r²SCAN+U run on NiS3O9 (Cc) finished: largest atomic moment = 1.74 μB, magnetisation = 0.00 T, lead of parallel spins over the best other order = -2 meV per magnetic atom
DD-RSH-CAM with spin-orbit coupling run on Ca2HfO4 (Pbam) finished: calculated excess of the least direct gap over the band gap by DD-RSH-CAM = 0.00 eV
Boltzmann equation in r²SCAN+rVV10 run on Pb2Bi2Te4Se (P-3m1) finished: share of the lattice thermal conductivity that is tunnelling between modes at 300 K by the Boltzmann equation in r2SCAN = 19.00 %, mean width of the phonons, as a share of their frequency, at 300 K by the Boltzmann equation in r2SCAN = 4.20 %, mean lattice thermal conductivity at 300 K by the Boltzmann equation in r2SCAN = 0.97 W/(m K)
r²SCAN+U run on LaCr3(BO3)4 (R32) finished: shear modulus = 71 GPa, Young's modulus = 188 GPa
PBEsol run on Ba3Ta4O12 (Im-3m), wavelength: 633, thickness: 10 finished: redness a* = -4, yellowness b* = -22, chroma C* = 22, share of sunlight that a flat surface absorbs = 53 %, transmittance of daylight through a film 10 nm thick = 97 %, width of the hyperbolic range of photon energy = 0.00 eV
the Bethe-Salpeter equation (on r²SCAN's bands, from G0W0's gap) run on Hf2TiO6 (Pbcn), gap: G0W0 finished: calculated photon energy of the first bright exciton (counted from G0W0's gap) = 4.71 eV
r²SCAN+rVV10 run on CrOF (Pmmn) finished: net magnetic moment = 0.00 μB per atom
r²SCAN run on LiVN2 (Pna21) finished: shear modulus = 51 GPa, Young's modulus = 128 GPa
r²SCAN run on zinc-blende CdTe (F-43m) finished: electronic permittivity = 7.49 [lab value: electronic permittivity = 7.2 (zincblende, 300 K)]
HSE06 run on CaAl2P2 (P63/mmc) finished: calculated band gap = 0.87 eV
PBEsol run on ordered Hf0.75Ti0.25N (R-3m) finished: calculated band gap = 0.00 eV
HSE06+D3 run on Ba5In4Te4S7 (Imm2) finished: calculated band gap = 2.15 eV [lab value: band gap = 2.13 eV (optical absorption edge)]